Simulation summary

DFT (PBEsol) gives KCO2H (Cmcm) a V/N of 13.6 Å3/atom. LAK predicts that MnMoO4 (manganese(II) molybdate) (P4/nbm) (remark: not the ground state) has a maximum local spin moment of 4.540 μB. r2SCAN meta-GGA gives Ge5Si4C (Imm2) (+0.5% biaxial strain in the (001) plane) a N(E) within ~0.2 eV of E_F of 0.057 states/eV per atom, a ΔE vs. the undeformed cell of 0.516 meV atom⁻¹ and an average of the two in-plane principal stresses (tension taken as positive) of 0.901 GPa. r2SCAN meta-GGA predicts that intermetallic RhCo2Fe9 (P4/mmm) has a N(E) within ~0.4 eV of E_F of 1.598 states/eV per atom. r²SCAN+rVV10 gives YTaN2O (Pmc2_1) a calculated lowest direct band-gap energy E_dir of 3.015 eV. In experiments on YTaN2O (alloy, Pnma), the band gap is 2.1 eV (diffuse reflectance). DFT (PBEsol) gives intermetallic Fe7Ni5 (Pmm2) a density of 8.709 g/cm³, a ⟨d_NN⟩ of 2.422 angstrom, a lattice parameter a of 2.449 angstrom, a b-axis lattice constant of 7.324 angstrom, a unit cell dimension c of 7.274 angstrom and a ⟨d⟩ from the Fe site to its 12 NNs of 2.499 angstrom. CAM-B3LYP predicts that Lu2S2Te (P-3m1) has a calculated E_g of 4.96 eV. DFT (PBEsol) gives Sr2OSe (P4/nmm) a ΔH_f of -2.36 eV per atom. DFT (PBEsol) gives CdSeO4 (cadmium selenate) (Pmn2_1) a density of 5.194 g/cm³, a ⟨d_NN⟩ of 1.762 angstrom, a lattice parameter a of 6.571 angstrom, a b-axis lattice constant of 4.969 angstrom, a unit cell dimension c of 5.001 angstrom and a ⟨d⟩ from the Se site to its 4 NNs of 1.670 angstrom. HSE06 hybrid DFT predicts that SrSnZr2O6 (R3) (at 16 GPa) has a V/N of 12.7 Å3/atom. SevenNet-l3i5 (machine-learned potential) gives the barium osmium fluoride BaOsF6 (R-3m) (at 2.5 gigapascals) a V/N of 14.9 Å3/atom. SCAN predicts that CsRb2AsO4 (I-42m) has a calculated E_g of 3.81 eV. HSE06+D3 predicts that C7H8S (P21) has a V/N of 10.6 Å3/atom. DFT (PBEsol) predicts that intermetallic Co3GaAl2 (I4/mmm) (I4/mmm ordering, 56% unlike pairs) has a N(E) within ~0.4 eV of E_F of 0.546 states/eV per atom and an energy per atom referenced to the P4/mmm atomic arrangement of 0.061 meV atom⁻¹. HSE06 hybrid DFT predicts that Li2CaY3S6 (C2/m) has a V/N of 20.9 Å3/atom. optB88-vdW gives intermetallic CoNi3 (P4/nmm) a calculated E_g of 0.00 eV. r2SCAN meta-GGA predicts that Pd10Au2SeS (I4/mmm) (+2% uniaxial deformation along [001], cell otherwise fixed) has a N(E) within ~0.4 eV of E_F of 0.631 states/eV per atom and a uniaxial tensile stress (negative in compression) of 3.842 GPa. DFT (PBEsol) gives the cesium magnesium silicide Cs2MgSi (Cmcm) a ΔH_f of 0.04 eV per atom. DFT-LDA predicts that intermetallic Co2PtPd (P4/nmm) has an element-resolved orbital moment for the most magnetic element of 0.077 μB, a VRH Poisson's ratio of 0.297, a longitudinal sound velocity v_l (polycrystalline) of 5.467 km/s, a transverse sound velocity v_t of the polycrystalline aggregate of 2.935 km/s and an elastic-constant Debye temperature T_D of 421.4 K. PBEsol+SOC predicts that the manganese cobalt boride MnCoB2 (Pmc2_1) (remark: doubtful: the average over energy may be far from the value at the Fermi level itself, and can even change the other way) has a N(E) within ~0.2 eV of E_F of 0.636 states/eV per atom. DD-r²SCANH gives C17H10FN3O2 (P-1) (at 4.5 gigapascals) a calculated E_g of 3.76 eV. mBJ predicts that the barium nickel oxide Ba6Ni5O15 (R32) (at 9 gigapascals) has a magnetic moment of 0.08 μB/atom. DFT (PBEsol) predicts that LiSr2CuO4 (P4/mmm) has a lattice parameter a of 5.515 angstrom, a unit cell dimension c of 3.409 angstrom, a density of 4.961 g/cm³ and a ⟨d_NN⟩ of 2.067 angstrom. HSE06 hybrid DFT gives In2Al4P5Sb (P3m1) (+0.5% biaxial strain in the (10-10) plane) a calculated E_g of 0.92 eV. DFT (PBEsol) gives MgZnO2 (Cm) (-0.8% biaxial strain in the (001) plane) a V/N of 11.8 Å3/atom. vdW-DF-cx predicts that MoP2 (C2/m) has a ΔH_f of -0.58 eV per atom. SevenNet-0 (machine-learned potential) predicts that Pb6S2SeTe3 (C2/m) (biaxial ε_∥ = +0.75%, (001) plane) has a ΔE vs. the undeformed cell of 0.520 meV atom⁻¹ and an average of the two in-plane principal stresses (tension taken as positive) of 0.354 GPa. r2SCAN meta-GGA gives intermetallic CoIrPt2Cu2 (C2/m) a N(E) within ~0.2 eV of E_F of 0.638 states/eV per atom, a spin polarisation in the vicinity of the Fermi level of -41.14 % and a maximum local spin moment of 2.138 μB. rev-vdW-DF2 predicts that the cobalt bismuth sulfide CoBiS3 (C2/m) has a V/N of 21.7 Å3/atom. vdW-DF2 gives Al7P2As3Sb2 (Cm) (keeping the Ga7P2As3Sb2 lattice) a calculated E_g of 0.93 eV. rVV10 gives Sn4H8N2S2 (C2/c) a directional harmonic mean hole mass ⟨1/m_h*⟩⁻¹ of 2.114 mₑ. DFT-LDA gives K2NbCl2Br4 (C2/m) (remark: doubtful: it includes the strain energy of another functional's geometry) a ΔH_f of -1.64 eV per atom.